Nb₂CGa MAX phase [P6₃/mmc]; PBE; atomic volume: 14.6 Å3/atom
akimotoite (magnesium metasilicate), at a pressure of 6 GPa; PBEsol; atomic volume: 8.6 Å3/atom; vs lab value: MgSiO3 (R-3) at ambient pressure: volume 8.75 Å³/atom (diffraction)
NbRuPtCu intermetallic [P4mm]; PET-MAD-S 1.6 (machine-learned potential); atomic volume: 14.7 Å3/atom
hexagonal tungsten carbide [P-6m2]; PBEsol; atomic volume: 10.3 Å3/atom; vs lab value: volume 10.38 Å³/atom (300 K, diffraction)
copper; r²SCAN+rVV10; atomic volume: 11.4 Å3/atom; vs lab value: volume 11.81 Å³/atom (diffraction)
tantalum titanium carbide (TaTiC₂) [P-4m2]; PBEsol; atomic volume: 13.3 Å3/atom
silver gold iodide (AgAuI₂) [I4/mcm]; r²SCAN; atomic volume: 28.2 Å3/atom
rock-salt PbSe [Fm-3m], -0.5% biaxial strain in the (111) plane; PBEsol; atomic volume: 28.2 Å3/atom; vs lab value: unstrained PbSe (Fm-3m): volume 28.67 Å³/atom (298 K, diffraction)